DFT results

| formula | symmetry | case | theory | remark | result | measured |
|---|---|---|---|---|---|---|
| ZrNbVN3 | P6322, no. 182 | - | LDA | - | net spin moment 0.0 Bohr magnetons per atom | - |
| Mo3SSe4Te | Cm, no. 8 | under biaxial strain of -1.2% in the (100) plane | GFN1-xTB (tight binding) | doubtful: it relaxed to a cell whose proportions differ from the given one's by over 8% | ΔE vs. the undeformed cell 1.957 meV atom⁻¹; average in-plane stress (tensile positive) -1.383 GPa | - |
| BaSe2 | I4/mcm, no. 140 | - | BLYP | - | calculated minimum direct band gap 1.510 eV | - |
| KAgZrF6 | P312 | at 10 GPa | r2SCAN | - | mean atomic volume 14 Å³ per atom | - |
| In2Ga4NP4As | P1, no. 1 | under biaxial strain of +1% in the (100) plane | DD-RSH-CAM | - | calculated minimum direct band gap 0.886 eV | - |
| La2Y2O4TeSe | Amm2 | +2% biaxial strain in the (001) plane, other dimensions held | r2SCAN | - | mean nearest-neighbour distance 2.532 Å; shortest Y nearest-neighbour distance 2.262 Å; longest Y–X distance (X = first-shell neighbor) 2.262 Å | - |
| B19 VPt | - | +1.6% axial strain in the [010] direction | optB88-vdW | - | lowest q = 0 optical phonon frequency ν_opt (minus sign if imaginary) 72.55 cm^-1 | - |
| Sn2F3Cl | Cmcm, no. 63 | - | r2SCAN | - | calculated density 4.334 g/cc; mean nearest-neighbour distance 2.329 Å; unit cell dimension a 4.162 Å; b lattice parameter 13.84 Å | - |
| La6Ti3O2 | I4/mmm, no. 139 | - | MACE-MPA-0 (machine-learned potential) | - | elastic stiffness c44 11.16 GPa; Poisson's ratio from the Hill-averaged bulk and shear moduli 0.320; polycrystalline longitudinal elastic wave velocity vl 3.263 km s⁻¹; aggregate shear-wave velocity VS 1.680 km s⁻¹; θD from the mean sound velocity 187.3 K | - |
| RuIr2 | Cmcm | - | r²SCAN+SOC | - | mean atomic volume 14 Å³ per atom | - |
| rhombohedral PrNiO3 | - | - | PBEsol+DMFT | - | long-time d-shell moment in the paramagnet (maximum over sites) 0.599 Bohr magnetons; instantaneous d-shell moment (maximum over sites) 1.360 Bohr magnetons; quasiparticle mass renormalization 2.694 | - |
| Al3P2Sb | I-4m2, no. 119 | +2% axial strain in the [001] direction | QSGW | - | calculated minimum direct band gap 2.204 eV | - |
| CaPd2Ga3 | P6/mmm, no. 191 | - | PBEsol | - | elastic stiffness c33 219.5 GPa; elastic stiffness c44 47.02 GPa; intraband plasma frequency ωp (isotropic average) 5.780 eV; intraband plasma frequency ωp (E ∥ ab) 5.695 eV; ωp ∥ c 5.947 eV; mean ρ0 × λ over crystal directions 10.86 10⁻¹⁶ Ω m² | - |
| Ti6AuPd | Pm-3, no. 200 | - | r2SCAN | - | mean atomic volume 16 Å³ per atom | - |
| BaSr2CdTe4 | Cmmm | - | BLYP | - | mean atomic volume 40 Å³ per atom | - |
| Ge5HfN8 | R-3m, no. 166 | - | PBEsol | - | elastic stiffness c13 103.8 GPa; elastic stiffness c33 390.9 GPa; elastic stiffness c44 126.2 GPa; Poisson's ratio from the Hill-averaged bulk and shear moduli 0.238; polycrystalline longitudinal elastic wave velocity vl 7.351 km s⁻¹; aggregate shear-wave velocity VS 4.312 km s⁻¹ | - |
| CuGaSe2 | P3m1, no. 156 | - | r²SCAN+SOC | - | mean atomic volume 22 Å³ per atom | CuGaSe2 (I-42d): volume = 21.76 Å³/atom (293 K, diffraction) |
| ZrGa | P4/mmm, no. 123 | constrained to the ZrAl lattice | PBEsol | - | resistivity–mean free path product in the basal plane 8.149 10⁻¹⁶ Ω m²; ρλ along the c-axis 14.17 10⁻¹⁶ Ω m² | - |
| Bi2InSbTe6 | Cm, no. 8 | - | HSE06+D3(BJ) | - | CBM effective mass 0.23 m_0 | - |
| TaAl3 | Pm-3m, no. 221 | - | r2SCAN | - | DOS within ~0.2 eV of EF 0.500 states/eV per atom; average band velocity magnitude at EF 6.062 10⁵ m/s; isotropic shear modulus μ (Hill approximation) 72.65 GPa; Hill-averaged Young's modulus 185.3 GPa; elastic stiffness c11 198.9 GPa; elastic stiffness c12 107.1 GPa | - |
| Na3HF2 | Immm | - | PBEsol | without LO-TO splitting | maximum zone-center phonon frequency (no LO-TO splitting) 797 cm^-1 | - |
| Na2SiS3 | Cmc21, no. 36 | - | PBEsol | - | total (electronic + ionic) dielectric constant 7 | - |
| AgAsSnS4 | Imma, no. 74 | - | r2SCAN | doubtful | hole eff. mass (directional harmonic avg.) 1.032 m_0 | - |
| Eu2CdBi2 | Cmc21 | - | PBEsol+SOC | - | DOS within ~0.2 eV of EF 1.480 states/eV per atom; largest atomic spin magnetic moment 6.596 Bohr magnetons; magnitude of the largest atomic orbital magnetic moment 0.224 Bohr magnetons | - |
| Pb5S2Se3 | I4/mmm | - | BEEF-vdW | - | formation enthalpy -0.6 eV atom⁻¹ | - |
| Pb2SnZnTe4 | Pm | - | HISS | - | calculated minimum direct band gap 1.695 eV | - |
| Ag2ScGaSe4 | I-4 | - | r2SCAN | without LO-TO splitting | maximum zone-center phonon frequency (no LO-TO splitting) 277 cm^-1 | - |
| PdGeTe | F-43m, no. 216 | - | r²SCAN-L | - | mean atomic volume 22 Å³ per atom | - |
| Mg2Hg2SeTe3 | P-4m2, no. 115 | - | r²SCAN+rVV10 | - | formation enthalpy -0.6 eV atom⁻¹ | - |
| KYSSe | R3m, no. 160 | - | r2SCAN | - | lowest q = 0 optical phonon frequency ν_opt (minus sign if imaginary) 104.6 cm^-1 | - |
| B2 MnPd | - | [110], [001] shear strain component = +1.8% | r2SCAN | not the ground state | mean nearest-neighbour distance 2.671 Å; shortest Mn nearest-neighbour distance 2.671 Å; longest Mn–X distance (X = first-shell neighbor) 2.717 Å | - |
| Zr3In3Al2 | P-62m, no. 189 | - | SevenNet-l3i5 (machine-learned potential) | doubtful: it relaxed to a cell whose proportions differ from the given one's by over 8% | mean atomic volume 21 Å³ per atom | - |